DFT results

When the chalcopyrite-type ZnSnSb2 (110) surface is calculated with r2SCAN+rVV10, the IP is 4.69 eV.
When Mg3SbN (P63/mmc) is calculated with HSE06, the computed minimum direct band gap is 2.14 eV and the computed fundamental gap including spin–orbit effects is 1.50 eV. In experiments on Mg3SbN (Pm-3m), the smallest direct gap is 1.3 eV (film, 295 K, optical absorption onset).
We ran r2SCAN on Mg3Cd2O5 (P4/nmm) and found that its computed VBM–CBM gap is 0.00 eV.
We ran r2SCAN+rVV10 on AgMo6Te6 (C2/m) and found that its bulk modulus B_0 is 38 GPa.
We ran r2SCAN on Mg2ZrAu (R-3) and found that its E_form is -0.33 eV atom⁻¹.
We ran r2SCAN on La2TiAu4O2 (I4/mmm) and found that its density ρ is 11.75 g/cc, its formation energy with respect to competing phases is 72 meV per atom, its atomisation energy per atom is 5.26 eV atom⁻¹ and its N(E_F) is 0.44 per eV per atom.
We ran r2SCAN on Co4Ga (R-3m) and found that its shear modulus μ is 85 GPa and its elastic modulus is 221 GPa.
When Y2PtP2S (P1) is calculated with r2SCAN+rVV10, the E_form is -1.63 eV atom⁻¹.
We ran PBEsol+DMFT at 600 K with a fixed double counting on Pd2Te (Pnma) and found that its DMFT magnetic-ion character of the band-edge states (lesser of the two edge values, 0 if there is no gap or a broad band defines it) is 0.00 %.
We ran r2SCAN+rVV10 on AlTiSe3 (Cmc2_1) and found that its density ρ is 4.72 g/cc, its formation energy with respect to competing phases is 32 meV per atom, its atomisation energy per atom is 4.51 eV atom⁻¹ and its N(E_F) is 0.24 per eV per atom.
When TiV3Co2AlB12 (Imm2) is calculated with r2SCAN, the E_form is -0.60 eV atom⁻¹.
When CoInIrS4 (P2/c) is calculated with r2SCAN+rVV10, the computed minimum direct band gap is 1.21 eV.
When MnHfN2 (I4_1/amd) is calculated with r2SCAN+U, the bulk modulus B_0 is 198 GPa.
We ran r2SCAN on Ba3Mo2As4 (Cm) and found that its E_form is -0.91 eV atom⁻¹.
We ran r2SCAN on the Sr2Pb2MnFeTaWO12 (110) surface (Cc) and found that its surface energy γ is 0.75 J/m^2.
We ran r2SCAN on Ag2SiO3 (P212121) and found that its bulk modulus B_0 is 98 GPa.